{"formula": "AlCoMn2", "sg": "F-43m", "case": "(110) biaxial strain, ε = -3%", "xc": "HSE06", "remark": "doubtful: the run may have ended in a false, metastable or unconverged electronic or spin state", "volume per atom [Å³ per atom]": 12.7}
{"formula": "SnO (tin monoxide)", "sg": "Pmn21", "xc": "rVV10", "volume per atom [Å³ per atom]": 19.6, "expt.": "SnO (P4/nmm): volume = 17.46 Å³/atom (diffraction)"}
{"formula": "V3C2", "sg": "R-3c", "xc": "r2SCAN", "volume per atom [Å³ per atom]": 10.2}
{"formula": "AlB2P3", "sg": "P3m1", "case": "under 4 GPa", "xc": "r2SCAN", "volume per atom [Å³ per atom]": 14.0}
{"formula": "ordered Cs0.75K0.25Au", "sg": "Pm-3m", "xc": "B3PW91", "volume per atom [Å³ per atom]": 49.8}
{"formula": "Y4Te3S4", "sg": "C2/m", "xc": "r2SCAN", "volume per atom [Å³ per atom]": 27.9}
{"formula": "Al3InP3As", "sg": "Pmm2", "case": "under 1.5 GPa", "xc": "MACE-MPA-0 (machine-learned potential)", "volume per atom [Å³ per atom]": 22.3}
{"formula": "Al4SbAs3", "sg": "P21", "xc": "MS1", "volume per atom [Å³ per atom]": 22.6}
{"formula": "CuSr", "sg": "R-3m", "case": "-1% uniaxial strain parallel to [0001]", "xc": "r²SCAN+SOC", "volume per atom [Å³ per atom]": 30.9}
{"formula": "AgGaSeTe", "sg": "I212121", "xc": "PBEsol", "volume per atom [Å³ per atom]": 27.0}
{"formula": "K2PtCl6-type rubidium hafnium chloride", "xc": "HSE06", "volume per atom [Å³ per atom]": 30.7}
{"formula": "Ca2Mg2Au4AlGa", "sg": "C222", "xc": "r²SCAN+D3(BJ)", "volume per atom [Å³ per atom]": 20.7}